Computed values

r2SCAN+rVV10 run on InAl3AsSb3 [R3m] finished: theoretical E_gap = 0.8 eV
DSH run on Cd3MgS2Se2 [R3m, No. 160] finished: theoretical E_gap = 1.2 eV
SCAN run on Zr2MoTiSi4 [Pm] finished: theoretical E_gap = 0.0 eV
r2SCAN+rVV10 run on PtTiSSe3 [Pm, No. 6], under biaxial strain of +1.5% in the (100) plane, other dimensions fixed finished: theoretical E_gap = 0.2 eV
DD-r2SCANH+SOC run on Ag3SiF7 [Cm, No. 8], +3% equibiaxial strain in (100) finished: theoretical E_gap = 5.1 eV
HSE06 run on hexagonal LiO [P63/mmc], -1% uniaxial strain along [11-20] finished: theoretical E_gap = 4.2 eV; vs observed: unstrained LiO (P63/mmc): optical gap = 3.0 eV (powder, 295 K, UV/Vis diffuse reflectance)
HSE06 run on OsNaRbO4 [I-4, No. 82] finished: theoretical E_gap = 2.5 eV
PBEsol run on Sc3Si [P63/mmc, No. 194] finished: theoretical E_gap = 0.0 eV
HSE06 run on Ni2Ru2Mo [I4mm, No. 107], strained +4.5% in shear between [001] and [110] finished: theoretical E_gap = 0.0 eV
GW (G0W0 from r2SCAN) run on V2NbTaO10 [Amm2, No. 38] finished: theoretical E_gap = 3.0 eV
r2SCAN run on yttrium oxybromide (YOBr) [P4/nmm, No. 129], in the unit cell of LaOBr finished: theoretical E_gap = 4.3 eV
HSE06 run on ScAlN2 [P3m1] finished: theoretical E_gap = 4.4 eV
HSE06 run on Sn4NiMn3Lu2 [C222, No. 21], in the unit cell of Lu2Mn3NiGe4 finished: theoretical E_gap = 0.0 eV
HSE06 run on half-Heusler YPdSb [F-43m], -3.6% biaxial strain in the (001) plane finished: theoretical E_gap = 0.3 eV
r2SCAN run on Sn3Ba2O8 [C2/m, No. 12], +0.75% equibiaxial strain in (001) finished: theoretical E_gap = 2.8 eV
PBEsol run on 27R-silicon carbide, under uniaxial strain of -1% in the [0001] direction finished: theoretical E_gap = 1.9 eV; vs observed: unstrained SiC (4H, P63mc): band gap = 3.23 eV (300 K)